First-principles data

When Sn7Ge3PbSi in P3m1 (at 4.5 GPa) is calculated with DFT-r2SCAN, the volume per atom is 28.9 Å³ per atom.

We ran DFT-r2SCAN on CdS in P6_3mc (P = 1.5 GPa) and found that its volume per atom is 24.8 Å³ per atom. Experimentally, CdS (F-43m) at ambient pressure has a volume of 24.81 Å³/atom (diffraction).

When ordered RuGe0.4Si0.6 in P4/mmm is calculated with DFT-r2SCAN, the volume per atom is 12.9 Å³ per atom.

We ran HSE03 on GeSn6C in P3m1 and found that its volume per atom is 28.6 Å³ per atom.

When ordered WZrS3.5Se0.5 in P3m1 is calculated with HSE06+D3(BJ), the volume per atom is 19.1 Å³ per atom.

When IrRh2 in P-3m1 is calculated with SCAN, the volume per atom is 13.5 Å³ per atom.

We ran PET-OMat-S (machine-learned potential) on CsSiS3 in P-1 (+0.75% uniaxial strain along [100]) and found that its volume per atom is 29.4 Å³ per atom.

We ran DFT-PBEsol on In2TiF6 in C2/m (remark: doubtful) and found that its volume per atom is 17.4 Å³ per atom.

When Ir6Zn3Al2Ga in Immm is calculated with MS-B86bl, the volume per atom is 13.5 Å³ per atom.

We ran DFT-PBEsol on Na4Cd2S2TeSe in Cm and found that its volume per atom is 24.5 Å³ per atom.

When ZnO in I4/m is calculated with DFT-r2SCAN, the volume per atom is 14.0 Å³ per atom. In experiments on ZnO (P63mc), the volume is 11.90 Å³/atom (293 K, diffraction).

We ran PET-OMat-S (machine-learned potential) on alpha-SnS in Pnma (-2% uniaxial strain along [001]) and found that its volume per atom is 25.5 Å³ per atom. Measurements on unstrained SnS (Pnma) find a volume of 24.31 Å³/atom (diffraction).

When Pd5CdP in P4/mmm is calculated with DFT-PBEsol, the volume per atom is 15.1 Å³ per atom.

We ran SCAN on B2 RhAl in Pm-3m ((111)-plane biaxial strain: -2%) and found that its volume per atom is 12.6 Å³ per atom.

We ran DFT-r2SCAN on ScRhGe in P-62m and found that its volume per atom is 16.4 Å³ per atom.

We ran DFT-r2SCAN on Sc3TiN4 in Cmmm and found that its volume per atom is 10.8 Å³ per atom.

When B2NAs in P-4m2 (P = 2.5 GPa) is calculated with GFN1-xTB (tight binding), the volume per atom is 9.5 Å³ per atom.

We ran HSE12 on ordered Sr0.5Ca0.5Mg2InSn in Amm2 and found that its volume per atom is 27.4 Å³ per atom.

When chalcopyrite CuBSe2 (-3% [001] uniaxial strain) is calculated with PET-OMAD-S+D3(BJ) (machine-learned potential), the volume per atom is 15.9 Å³ per atom.

We ran DFT-r2SCAN on TaCu2 in I4/mmm and found that its volume per atom is 13.7 Å³ per atom.

We ran DFT-PBEsol on BaCa3SbTe2Cl in Immm and found that its volume per atom is 33.1 Å³ per atom.

We ran DFT-r2SCAN on Al4NPAs2 in P-42m ((001)-plane biaxial strain: +2%) and found that its volume per atom is 18.8 Å³ per atom.

When MgMnPt2 in Cmmm is calculated with MACE-MPA-0 (machine-learned potential), the volume per atom is 15.5 Å³ per atom.

We ran DFT-r2SCAN on Mg2Sc4Pd3Zn3 in Imm2 and found that its volume per atom is 17.6 Å³ per atom.